| Formula | Symmetry | System | Functional | Result | expt. |
|---|---|---|---|---|---|
| V₅Al₂C₃ | R3̄m, rhombohedral | - | DFT-r2SCAN | lattice constant a 2.896 Å; lattice constant c 46.45 Å | - |
| Rh₄ZnGe₂ | P4/mmm, tetragonal | Cd-on-Zn substitution, substituted fraction x = 1/4 | DFT-r2SCAN | lattice constant a 4.163 Å; lattice constant c 5.872 Å; mean distance from the doped site to its 8 nearest neighbours 2.624 Å; change in volume per atom 1.664 % | - |
| ThRhSb | F4̄3m, cubic | - | DFT-r2SCAN | lattice constant a 6.704 Å; density 10.07 g/cm³; mean distance to the nearest neighbour 2.903 Å; shortest distance between two atoms 2.903 Å | a = 6.663 Å (MgAgAs type) |
| La4SbN2 | P21/m | - | DFT-r2SCAN | lattice constant a 4.079 Å; lattice constant b 13.11 Å; lattice constant c 6.718 Å | - |
| Y₂Pd₄ZnSi₃ | P4̄m2, tetragonal | Ag-on-Zn substitution, substituted fraction x = 1/4 | DFT-r2SCAN | lattice constant a 4.166 Å; lattice constant c 10.04 Å; mean distance from the doped site to its 4 nearest neighbours 2.600 Å; change in volume per atom 0.711 % | - |
| Mg₁₅Sb | P6̄m2, hexagonal | - | DFT-r2SCAN | lattice constant a 6.373 Å; lattice constant c 10.28 Å | - |
| Ti₅Sn₃ | P6₃/mcm, hexagonal | Zr-on-Ti substitution (15-fold site), substituted fraction x = 1/20 | DFT-r2SCAN | lattice constant a 8.045 Å; lattice constant c 5.437 Å; mean distance from the doped site to its 15 nearest neighbours 3.244 Å; change in volume per atom 0.843 % | - |
| double perovskite Sr₂AlTaO₆ | - | - | DFT-r2SCAN | lattice constant a 7.794 Å | a = 7.795 Å (polycrystal) |
| Cs₂Tl₃Br₅ | C2/m, monoclinic | Pb-on-Tl substitution (6-fold site), substituted fraction x = 1/9 | DFT-r2SCAN | lattice constant a 17.57 Å; lattice constant b 4.595 Å; lattice constant c 12.81 Å; mean distance from the doped site to its 6 nearest neighbours 3.082 Å; change in volume per atom -2.365 % | - |
| Au₃AgCu₂ | P4/mmm, tetragonal | - | DFT-r2SCAN | lattice constant a 2.889 Å; lattice constant c 11.13 Å; density 14.76 g/cm³; mean distance to the nearest neighbour 2.713 Å; shortest distance between two atoms 2.676 Å | - |
| Au₃Cu₈ | C2/m, monoclinic | - | DFT-r2SCAN | lattice constant a 8.376 Å; lattice constant b 3.719 Å; lattice constant c 9.669 Å; density 12.57 g/cm³; mean distance to the nearest neighbour 2.620 Å; β of the conventional cell 105.4 ° | - |
| rock salt AlN | - | As-on-Al substitution, substituted fraction x = 1/27 | DFT-r2SCAN | lattice constant a 4.064 Å; mean distance from the doped site to its 6 nearest neighbours 2.131 Å; change in volume per atom 1.950 % | - |
| Mg₃V₂O₈ | R3̄m, rhombohedral | - | DFT-HSE06 | lattice constant a 5.997 Å; lattice constant c 13.71 Å; density 3.534 g/cm³; mean distance to the nearest neighbour 1.782 Å; mean distance from Mg to its 6 nearest neighbours 2.101 Å | Mg3V2O8 (orthorhombic, Cmce): density 3.473 g/cm³ (calculated crystallographic density) |
| C40 CrSi₂ | - | Zn-on-Si substitution, substituted fraction x = 1/18 | DFT-r2SCAN | lattice constant a 4.400 Å; lattice constant c 6.288 Å; mean distance from the doped site to its 10 nearest neighbours 2.523 Å; change in volume per atom 1.032 % | - |
| HfPt₂Ni | P4/mmm, tetragonal | Au-on-Ni substitution, dopant: Au, 25% | DFT-r2SCAN | lattice constant a 3.976 Å; lattice constant c 3.919 Å; mean distance from the doped site to its 12 nearest neighbours 2.847 Å; change in volume per atom 3.066 % | - |
| Co₃PdNi₄ | R3m, rhombohedral | Au-on-Ni substitution (site 3 of 4), dopant: Au, 6.25% | DFT-r2SCAN | lattice constant a 2.540 Å; lattice constant c 49.38 Å; mean distance from the doped site to its 12 nearest neighbours 2.560 Å; change in volume per atom 2.004 % | - |